{"compound": "rutile TiO2", "space_group": "P42/mnm", "method": "DFT (PBE)", "a [angstrom]": 4.646, "unit-cell edge length c [angstrom]": 2.965, "density ρ [g/cc]": 4.144, "average nearest-neighbor distance [angstrom]": 1.959, "distance from oxygen to the closest atom in its first coordination shell [angstrom]": 1.959, "longest O–neighbour distance in the first coordination sphere [angstrom]": 2.005, "expt.": "a = 4.58, c = 2.95 Å (rutile), density 4.17 g/cm³ (rutile)"}
{"compound": "HfZnO3", "space_group": "R32", "system": "+2.25% uniaxial strain along [0001]", "method": "SevenNet-l3i5 (machine-learned potential)", "volume per atom [Å³/atom]": 12.2}
{"compound": "Fe₂Pt₃", "space_group": "R3̄m, No. 166", "system": "-0.5% equibiaxial strain in (0001)", "method": "optB88-vdW", "magnetic moment [μ_B/atom]": 1.17}
{"compound": "potassium iodide (KI)", "space_group": "P6₃/mmc, No. 194", "system": "at 3 GPa", "method": "DFT (PBE)", "remark": "without LO-TO splitting", "highest phonon wavenumber at q = 0 (without LO–TO splitting) [cm-1]": 165, "expt.": "KI (Fm-3m): highest zone-centre phonon 101 cm⁻¹ (film, far-infrared transmission)"}
{"compound": "TiZn", "space_group": "R3̄m, No. 166", "method": "DFT (PBEsol)", "density ρ [g/cc]": 6.207, "average nearest-neighbor distance [angstrom]": 2.732, "a [angstrom]": 2.732, "unit-cell edge length c [angstrom]": 14.06, "shortest interatomic distance involving Zn [angstrom]": 2.732}
{"compound": "diarsenic triselenide (As₂Se₃)", "system": "2D sheet, uniaxially strained by -1.2% along a shortest lattice vector", "method": "DFT (PBEsol)", "ionization potential [eV]": 5.05}
{"compound": "NaGdO₂", "space_group": "I4₁/amd, No. 141", "system": "+1% equibiaxial strain in (001)", "method": "DFT (PBE)", "volume per atom [Å³/atom]": 14.6, "expt.": "unstrained NaGdO2 (I41/amd): volume 14.28 Å³/atom (diffraction)"}
{"compound": "SnGeGaSb₃Te₈", "space_group": "Pm, No. 6", "method": "PET-MAD-S 1.6 (machine-learned potential)", "remark": "doubtful: it includes the strain energy of another functional's geometry", "ΔE_f [eV atom⁻¹]": -0.04}
{"compound": "delta-MoN", "space_group": "P63mc", "system": "+0.75% biaxial strain in the (0001) plane", "method": "DFT (PBE)", "a [angstrom]": 5.790, "unit-cell edge length c [angstrom]": 5.630, "density ρ [g/cc]": 8.938, "average nearest-neighbor distance [angstrom]": 2.149, "distance from nitrogen to the closest atom in its first coordination shell [angstrom]": 2.135, "longest N–neighbour distance in the first coordination sphere [angstrom]": 2.231, "expt.": "unstrained MoN (hexagonal): density 9.2 g/cm³ (298 K); unstrained MoN (hexagonal, P63mc): a = 5.725, c = 5.608 Å (superstructure cell with doubled axes)"}
{"compound": "WMoSe2Te2", "space_group": "Imm2", "system": "+3% uniaxial strain along [001]", "method": "DFT (PBE)", "computed electronic band gap [eV]": 0.55}
{"compound": "HfTiN", "space_group": "Cmmm, No. 65", "method": "r2SCAN meta-GGA", "remark": "doubtful: it includes the strain energy of another functional's geometry", "ΔE_f [eV atom⁻¹]": -1.44}
{"compound": "hcp copper", "method": "MEAM (force field)", "volume per atom [Å³/atom]": 11.8, "expt.": "Cu (Fm-3m): volume 11.50 Å³/atom (diffraction)"}
{"compound": "ordered HgS₀.₆Te₀.₄", "space_group": "R3m, No. 160", "method": "HSE06 hybrid DFT", "computed electronic band gap [eV]": 0.00}
{"compound": "Sc6InAlN8", "space_group": "P-42m", "method": "DFT (PBEsol)", "a [angstrom]": 4.817, "unit-cell edge length c [angstrom]": 9.561, "density ρ [g/cc]": 3.918, "average nearest-neighbor distance [angstrom]": 2.046}
{"compound": "GdCu₄Al₈", "space_group": "I4/mmm, No. 139", "method": "PBE+U", "a [angstrom]": 8.863, "unit-cell edge length c [angstrom]": 5.122, "expt.": "a = 8.748, c = 5.146 Å (CeMn4Al8 type)"}
{"compound": "cubic vanadium(II) oxide", "method": "DFT (PBEsol)", "remark": "not the ground state; doubtful", "ΔE_f [eV atom⁻¹]": -1.58, "expt.": "formation enthalpy -431.8 kJ/mol (face-centred cubic, 298 K)"}